{"compound": "Fr2O9Si4", "space_group": "P63/m, no. 176", "method": "HSEsol", "calculated bandgap energy [eV]": 6.47}
{"compound": "Cu2PaRbS4", "space_group": "Ama2, no. 40", "method": "an optimally tuned hybrid with spin-orbit coupling", "calculated bandgap energy [eV]": 2.14}
{"compound": "copper selenophosphate (Cu3PSe4)", "space_group": "P-43m, no. 215", "method": "HSE", "calculated bandgap energy [eV]": 0.00, "lab value": "Cu3PSe4 (Pmn21): band gap 1.35 eV (optical band gap)"}
{"compound": "N10Ti9", "space_group": "Cmmm, no. 65", "method": "r²SCAN", "calculated bandgap energy [eV]": 0.00}
{"compound": "Zn2InAl3Se8", "space_group": "C2", "method": "HSE", "calculated bandgap energy [eV]": 2.77}
{"compound": "dizirconium carbide (Zr2C)", "space_group": "P-3m1, no. 164", "method": "r2SCAN+rVV10", "calculated bandgap energy [eV]": 0.00}
{"compound": "MgZnO2", "space_group": "R-3m", "method": "HSE", "calculated bandgap energy [eV]": 4.46, "lab value": "Mg0.5Zn0.5O (alloy): band gap 4.5 eV (film)"}
{"compound": "BiMnO5", "space_group": "C2/c, no. 15", "method": "HSE", "calculated bandgap energy [eV]": 1.45}
{"compound": "SeSi6", "space_group": "I-4m2, no. 119", "method": "r2SCAN+rVV10", "calculated bandgap energy [eV]": 0.35}
{"compound": "O7P2W", "space_group": "I-42d, no. 122", "method": "HSE", "calculated bandgap energy [eV]": 0.00}
{"compound": "InO4Pa", "space_group": "C2/c, no. 15", "method": "HSE", "calculated bandgap energy [eV]": 4.56}
{"compound": "MgCdSe2", "space_group": "P-4m2", "method": "HSE", "calculated bandgap energy [eV]": 2.50}
{"compound": "double perovskite NbO6SmSr2", "method": "HSE", "remark": "4f levels left out", "calculated bandgap energy [eV]": 4.80}
{"compound": "AlBr2I4Sb", "space_group": "P-1, no. 2", "method": "HSE", "calculated bandgap energy [eV]": 2.76}
{"compound": "Ba2CaH6", "space_group": "P-3m1, no. 164", "method": "HSE", "calculated bandgap energy [eV]": 3.07}
{"compound": "Nb2O7Sn2", "space_group": "I-42d, no. 122", "method": "HSE", "calculated bandgap energy [eV]": 1.17, "lab value": "Nb2O7Sn2 (pyrochlore, cubic, Fd-3m): band gap 2.22 eV (powder, UV-vis diffuse reflectance)"}
{"compound": "CaCdF6Rb2", "space_group": "Pmc21, no. 26", "method": "DD-r2SCANH with spin-orbit coupling", "calculated bandgap energy [eV]": 9.55}
{"compound": "AlF4H2NaSr", "space_group": "P321, no. 150", "method": "HSE", "calculated bandgap energy [eV]": 4.87}
{"compound": "Eu6TeO12", "space_group": "R-3", "method": "HSE", "calculated bandgap energy [eV]": 3.21}
{"compound": "F6GeTi", "space_group": "R3, no. 146", "method": "HSE", "calculated bandgap energy [eV]": 5.01}
{"compound": "lithium yttrium fluoride (LiYF4)", "space_group": "Ia-3d, no. 230", "method": "HSE", "calculated bandgap energy [eV]": 8.97, "lab value": "LiYF4 (I41/a): band gap 10.48 eV"}
{"compound": "GeSSc2", "space_group": "R-3m, no. 166", "method": "r²SCAN", "calculated bandgap energy [eV]": 0.00}
{"compound": "O36ReTa11Y4", "space_group": "P1, no. 1", "method": "r2SCANh", "calculated bandgap energy [eV]": 1.50}
{"compound": "Bi12ZrO20", "space_group": "I23", "method": "HSE", "calculated bandgap energy [eV]": 3.37}